Simulation summary

WS2 doped to 10^18 cm⁻³ with niobium and grown at 675 °C with the anion chemical potential a fraction 0.1 of the way from the anion-poor to the anion-rich limit
functional: our DFT code (r2SCAN)
log10 of the holes per cm³: 17.55
supersaturation: -0.749 eV

BaSc2Cu3 (I4/mmm, tetragonal)
functional: r2SCAN
net moment: 0.00 μB/atom

YPd5Al2 (I4/mmm, tetragonal), H in an interstitial position (H(i))
functional: r2SCAN
binding energy of one added H atom: -0.24 eV
volume that one added H atom takes up: 4.3 Å³
change of the cell's net moment with one H atom added: 0.00 μB

Si, doped with 10^20.62 cm⁻³ Be, grown at 900 °C
functional: our DFT code (r2SCAN)
remark: in holes, at the solubility limit
log10 of the doping limit per cm³: 15.83

Sr3YGaO6 (R-3c, rhombohedral)
functional: the learned potential PET-MAD, at its own relaxed structure and not DFT's
volume in a learned potential, at its own relaxed structure: 14.19 Å³ per atom
formation energy in a learned potential, at its own relaxed structures: -3.027 eV per atom
energy above rivals in a learned potential, at its own relaxed structures: 20 meV per atom

ThRhSbP (P4/nmm, tetragonal)
functional: PBEsol
density: 9.81 g/cm³
states at Fermi level: 0.74 per eV per atom

ruthenium (10-12) twin boundary decorated with niobium
functional: VASP (PBEsol)
work of separation: 6.31 J/m²
embrittling potency: 0.027 eV per solute
segregation energy of the least bound solute: -0.971 eV
boundary expansion: 0.531 Å

melilite-type Sr2ZnGe2OS6
functional: r2SCAN
net moment: 0.00 μB/atom

Cu with 0.072% Mg, 200 nm grains and Σ5(310) boundaries
functional: PBE
segregation energy: -0.837 eV

magnesium zeolitic imidazolate framework with the CN group in the 2-position and hydrogen in the 4,5-positions
functional: our DFT code (rVV10)
static permittivity: 3.06
density: 0.817 g/cm³
largest sphere that fits: 10.3 Å

Re2Pd2Ag (P-3m1, trigonal)
functional: BEEF-vdW
density: 14.60 g/cm³
states at Fermi level: 0.82 per eV per atom

α-GeSe (Pnma)
functional: HSE06
calculated band gap: 1.11 eV
measured: band gap = 1.0 eV (single crystal, optical absorption)